DFT results

Crystal, Symmetry, System, Method, Result, experiment
RbV4O10, #63, -, r2SCAN, rigidity modulus 34 GPa; elastic modulus 87 GPa, -
Bi2S, #164, -, r2SCAN+rVV10, calculated density 8.28 g/cm3; decomposition energy (negative if stable) 49 meV/atom; energy of cohesion 2.93 eV per atom; N(EF) 0.10 per eV per atom, -
Pd3Se2, #155, -, r2SCAN, mean atomic volume 19.0 A^3/atom, -
Rh3Au3Zn4, #51, -, r2SCAN, total magnetic moment per atom 0.00 μB/atom, -
Zn2Pt2W3MoS16, #35, -, r2SCAN, high-frequency dielectric constant ε∞ (r2SCAN) 5.03, -
Ag3TaTe2Se2, #35, interstitial H atom, "the study of a defect (r2SCAN, against HSE06's band edges)", "E_form (mid-gap Fermi level, growth conditions favoring the defect) 1.89 eV", -
MnIn2I4, #121, (110) face, r2SCAN+U+rVV10, valence band maximum below the vacuum level 5.56 eV, -
Na2Ba3Sr3Ca2B6N12, R-3m, -, HSE06, computed direct band gap 3.16 eV; computed band gap with SOC 3.13 eV; calculated density 3.93 g/cm3; decomposition energy (negative if stable) 10 meV/atom, -
Pt8Cu4Pb, #139, (110) face, r2SCAN, work function φ 4.48 eV, -
L12 TaAl3, -, -, r2SCAN, rigidity modulus 72 GPa; elastic modulus 183 GPa, -
Ba2Sc8Ir5Al3, #139, -, PBEsol, K0 35 GPa, -
wurtzite-stannite Cu2MnGeSe4, -, -, HSE06, computed direct band gap 1.32 eV, band gap = 1.48 eV
Pr3IrTe2, #12, -, RPBE, DFT (RPBE) adsorption energy for N* -0.51 eV, -
ThCr2Si2-type LaNi2As2, -, -, r2SCAN, E_f -0.90 eV per atom, -
La2BiO2, #67, (103) face, r2SCAN, γ_surf 0.71 J m-2, -
BaNb2MoO6, Cmcm, start: HSE06, G₀W₀@HSE06 with spin-orbit coupling, computed band gap 2.19 eV, -